Experimentally, unstrained GeO2 (rutile, P42/mnm) has a band gap of 4.68 eV. Within PBEsol, GeO2 (P6_422) (on the lattice of TiO2) is found to have a calculated lowest direct bandgap of 1.472 eV.

MgCd2SnS4 (P3m1) was studied in PBEsol, where its electron band mass equals 0.75 mₑ.

Within PBE, MnFeAlSb (P2_1) (+3% uniaxial strain along [001]) is found to have a calculated band gap of 0.00 eV.

Within LDA, LuAlO3 (R3c) (+1.6% biaxial strain in the (0001) plane) is found to have a harmonic mean of the directional hole effective masses of 0.880 mₑ, a total energy per atom referenced to zero strain of 7.540 meV per atom and an average in-plane stress (tensile positive) of 7.845 GPa.

Within PBE, TaNbO5 (Pmc21) (-1.5% uniaxial strain along [010]) (remark: doubtful) is found to have a harmonic mean of the directional hole effective masses of 4.956 mₑ.

Within GW (G0W0 from PBEsol), Al4Te2SeS (P3m1) (+1.6% biaxial strain in the (0001) plane) is found to have a calculated lowest direct bandgap of 1.654 eV.

When InP0.6As0.4 (alloy, F-43m) is measured, the band gap is 0.93 eV (film, 4 K, photoluminescence). ordered InP0.6As0.4 (Imm2) was studied in PBE, where its calculated lowest direct bandgap equals 0.198 eV.

Ga3AlN4 (P-43m) (+1.6% biaxial strain in the (001) plane) was studied in vdW-DF, where its total energy per atom referenced to zero strain equals 4.120 meV per atom and its average in-plane stress (tensile positive) equals 3.465 GPa.